Compound; Space group; Method; Mean atomic volume [Å3/atom]; lab value
LiNbO3-type MgTiO3; R3c; rigid-ion Morse (force field); 10.3; MgTiO3 (R-3): volume 10.25 Å³/atom (diffraction)